Calculated properties

compound & space group & system & theory & remark & highest-frequency Γ mode without LO–TO splitting [cm⁻¹] & experiment \\
\hline
rutile TiO2 & P42/mnm & +1.5% biaxial strain in the (001) plane & PBE & without LO-TO splitting & 745 & unstrained TiO2 (rutile, P42/mnm): highest zone-centre phonon 826 cm⁻¹ (single crystal, B2g mode) \\
cubic Pb2ZrRuO6 & Fm-3m & - & SevenNet-0 (machine-learned potential) & without LO-TO splitting & 753 & - \\
tetragonal Ga2AlNAs2 & I-4m2 & - & PBE & without LO-TO splitting & 444 & - \\
tetragonal LaC2 & I4/mmm & +1.6% uniaxial strain along [001], other dimensions held & r2SCAN & without LO-TO splitting & 1667 & - \\
MoSSe & - & isolated sheet, uniaxial strain ε_xx = +1.2%, x ∥ shortest lattice vector & PET-OMAD-S (machine-learned potential) & without LO-TO splitting & 430 & - \\
purple plague (AuAl2) & - & - & PBEsol & without LO-TO splitting & 266 & - \\
trigonal WMoS2Se2 & P3m1 & (0001) biaxial strain, ε = -1% & PET-OMat-S+D3(BJ) (machine-learned potential) & without LO-TO splitting & 444 & - \\
trigonal CaBe2CS & P3m1 & (0001) plane strained biaxially by +3.6%, remaining dimensions unchanged & SevenNet-l3i5 (machine-learned potential) & without LO-TO splitting & 818 & - \\
orthorhombic GeHfO3 & Amm2 & - & PET-OMat-S (machine-learned potential) & without LO-TO splitting & 608 & - \\
hexagonal ZnGa2GeO6 & P-6m2 & - & MACE-MPA-0 (machine-learned potential) & without LO-TO splitting & 713 & - \\
monoclinic KTlH4N2 & Pm & - & LDA & without LO-TO splitting & 3384 & - \\
tetragonal LuNi2Si2 & I4/mmm & - & PET-MAD-S 1.6 (machine-learned potential) & without LO-TO splitting & 393 & - \\
monoclinic SiGe & P21/m & (001) plane strained biaxially by +2%, remaining dimensions unchanged & r2SCAN & without LO-TO splitting & 475 & Si0.5Ge0.5 (diamond-type random alloy, Fd-3m): highest zone-centre phonon 490 cm⁻¹ (film, 300 K, Raman scattering) \\
TaNb2P3 & Immm & - & PET-MAD-S 1.6 (machine-learned potential) & without LO-TO splitting & 404 & - \\
WC-type molybdenum monocarbide & - & at a pressure of 12 GPa & PBE & without LO-TO splitting & 623 & - \\
GeSi3 & P2/m & - & PBE & without LO-TO splitting & 486 & Si0.75Ge0.25 (diamond-type random alloy, Fd-3m): highest zone-centre phonon 502 cm⁻¹ (film, 300 K, Raman scattering) \\
trigonal HfSSe & P3m1 & (0001) biaxial strain, ε = +1.5% & LDA & without LO-TO splitting & 294 & - \\
ScSn2NbO6 & P4/mmm & - & MACE-MPA-0 (machine-learned potential) & without LO-TO splitting & 696 & - \\
tetragonal TaSbS5 & I4mm & - & MACE-MPA-0 (machine-learned potential) & without LO-TO splitting & 443 & - \\
cubic YHF & F-43m & - & PBE & without LO-TO splitting & 922 & - \\
cubic indium bismuthide & Fm-3m & - & PBE & without LO-TO splitting & 84 & - \\
rhombohedral HgSbO2 & R-3m & - & SevenNet-0 (machine-learned potential) & doubtful: it relaxed to a cell whose proportions differ from the given one's by over 8%; without LO-TO splitting & 385 & - \\
rhombohedral TiMoCo4 & R-3m & - & MACE-MPA-0 (machine-learned potential) & without LO-TO splitting & 350 & - \\
tetragonal palladium(II) oxide & P42/mmc & - & PBEsol & without LO-TO splitting & 602 & highest zone-centre phonon 651 cm⁻¹ (B1g, highest of Raman-active modes only, Raman scattering) \\